crystal & space group & system & theory & remark & result & experiment \\
\hline
HfSn$_2$GeO$_8$ & Cmmm & - & PBEsol & - & n$_∞$ (orientational average) 2.145 & - \\
LuCuO$_2$ (lutetium copper oxide) & R-3m & - & PBEsol & - & n$_∞$ (orientational average) 2.281; Δn (n$_e$ − n$_o$) -0.155 & - \\
Mg$_5$STe$_4$ & I-4m2 & - & PBEsol & - & n$_∞$ (orientational average) 2.337; Δn (n$_e$ − n$_o$) 0.014 & - \\
SrMg$_2$PAs & P3m1 & - & PBEsol & - & n$_∞$ (orientational average) 2.906 & - \\
CsRbNa$_2$S$_2$ (cesium rubidium sodium sulfide) & P4mm & - & PBEsol & - & n$_∞$ (orientational average) 1.961; Δn (n$_e$ − n$_o$) 0.007 & - \\
MgZn$_7$SSe$_7$ & P3m1 & - & PBEsol & - & n$_∞$ (orientational average) 2.603 & - \\
Zn2InGa3O8 & R-3m & - & PBEsol & - & n$_∞$ (orientational average) 2.102; Δn (n$_e$ − n$_o$) 0.035 & - \\
wurtzite BAs & - & at 4 GPa & PBEsol & - & n$_∞$ (orientational average) 3.103; Δn (n$_e$ − n$_o$) 0.097 & BAs (zincblende, F-43m) at ambient pressure: refractive index 3.04 (at 908 nm) \\
CsAuO (cesium gold oxide) & Cmcm & - & r2SCAN & doubtful: two programs disagree under PBEsol & n$_∞$ (orientational average) 1.860 & - \\
Sr3Al2O6 & I4/mmm & - & PBEsol & - & n$_∞$ (orientational average) 1.932; Δn (n$_e$ − n$_o$) 0.018 & Sr3Al2O6 (Pa-3): refractive index 1.728 (powder, at 589 nm, grain immersion) \\
AgBO$_2$ & I-42d & - & PBEsol & - & n$_∞$ (orientational average) 2.198 & - \\
B$_2$NP & I-42d & - & PBEsol & - & n$_∞$ (orientational average) 2.804; Δn (n$_e$ − n$_o$) -0.007 & - \\
NaGaSiO$_4$ & I-4 & - & PBEsol & - & n$_∞$ (orientational average) 1.628; Δn (n$_e$ − n$_o$) 0.020 & - \\
Ba2AuO2F & R-3m & - & PBEsol & - & n$_∞$ (orientational average) 1.939; Δn (n$_e$ − n$_o$) -0.052 & - \\
KMgAgTe$_2$ (potassium magnesium silver telluride) & I-4m2 & - & PBEsol & - & n$_∞$ (orientational average) 2.553 & - \\
MgTa2O6 & C2/m & - & N12 & - & n$_∞$ (orientational average) 1.997 & MgTa2O6 (P42/mnm): refractive index 2.07 (in the basal plane, direct focusing in a polarizing microscope) \\